Mo$_{4}$YN$_{5}$ (space group P4/mmm), -3% uniaxial strain along [001]; PET-OMAD-S (machine-learned potential); average volume per atom 17.6 Å³/atom
germanium(II) fluoride (space group P2$_{1}$2$_{1}$2$_{1}$); rev-vdW-DF2; average volume per atom 15.7 Å³/atom; vs observed: volume = 16.73 Å³/atom (diffraction)
As3Sb (space group Pm), at 0.5 GPa; PET-OMAD-S+D3(BJ) (machine-learned potential); average volume per atom 21.7 Å³/atom
GeBiGaSe$_{4}$ (space group I-4m2); r2SCAN; average volume per atom 24.8 Å³/atom
rutile hafnium(IV) oxide (space group P4$_{2}$/mnm); PBE; average volume per atom 12.8 Å³/atom; vs observed: HfO2 (P21/c): volume = 11.53 Å³/atom (diffraction)
GeBi$_{3}$SbTe$_{7}$ (space group P3m1); r2SCAN+rVV10; average volume per atom 33.2 Å³/atom
NbZr$_{4}$HfN$_{6}$ (space group Cm), +1.5% biaxial strain in the (001) plane; PBEsol; average volume per atom 11.7 Å³/atom
PbSi2 (space group C2/m), +0.8% biaxial strain in the (001) plane; PBE; average volume per atom 26.8 Å³/atom
γ-InSe (space group R3m); SevenNet-l3i5+D3(BJ) (machine-learned potential); average volume per atom 29.8 Å³/atom
Al$_{3}$In$_{3}$P$_{2}$Sb$_{4}$ (space group P3m1); PBEsol; average volume per atom 28.7 Å³/atom
strontium lanthanum gallate (space group I4mm); PET-OMAD-S+D3(BJ) (machine-learned potential); average volume per atom 13.0 Å³/atom
Al$_{2}$BAs$_{3}$ (space group P3m1); PET-OMAD-S (machine-learned potential); average volume per atom 19.8 Å³/atom
Al$_{3}$GaMg$_{2}$O$_{8}$ (space group Cm); PBEsol; average volume per atom 10.1 Å³/atom
TiHfPb$_{2}$O$_{6}$ (space group Pmm2); MACE-MPA-0 (machine-learned potential); average volume per atom 14.0 Å³/atom
ZrHfAl$_{4}$C$_{5}$ (space group R3m), -1.6% biaxial strain in the (0001) plane; PBE; average volume per atom 11.7 Å³/atom
GaIn2N3 (space group P3m1); RPBE; average volume per atom 15.0 Å³/atom